Simulation summary

- Ni2MnS2 (P-3m1): DFT (r2SCAN) V/N 13.9 Å^3/atom
- Pb2GeSiO6 (Pmn21): DFT (r2SCAN) V/N 15.8 Å^3/atom
- RbFeOF2 (Cm): r2SCAN+U V/N 13.6 Å^3/atom
- Cu2CrO4 (I41/amd): DFT (r2SCAN) V/N 10.6 Å^3/atom
- Mn3Al (Fm-3m): DFT (r2SCAN) V/N 14.7 Å^3/atom
- Ca2Zr5O12 (P1): DFT-PBE V/N 12.9 Å^3/atom
- BeCN2 (P-4m2): DFT (r2SCAN) V/N 6.1 Å^3/atom
- Na2BF3(BF4)2 (P1): DFT (r2SCAN) V/N 12.9 Å^3/atom
- Cr2OsO6 (P42/mnm): r2SCAN+U V/N 10.2 Å^3/atom
- lead orthovanadate (R-3m): DFT-PBE V/N 15.1 Å^3/atom; vs measured: volume = 16.27 Å³/atom (diffraction)
- MnNiSn4 (I4/mcm): r2SCAN+rVV10 V/N 20.2 Å^3/atom
- KCuF4 (Cmcm): hybrid DFT (HSE06) V/N 14.7 Å^3/atom
- rubidium hexafluoroplumbate (Fm-3m): r2SCAN+rVV10 V/N 18.1 Å^3/atom
- Fr2RbHgF5 (Pmc21): DFT (r2SCAN) V/N 23.9 Å^3/atom
- Bi2O2(TeO3) (Cm): r2SCANh V/N 16.3 Å^3/atom; vs measured: Bi2O2(TeO3) (Aem2): volume = 16.48 Å³/atom (diffraction)
- sodium silanide (Pnma): DFT (r2SCAN) V/N 12.2 Å^3/atom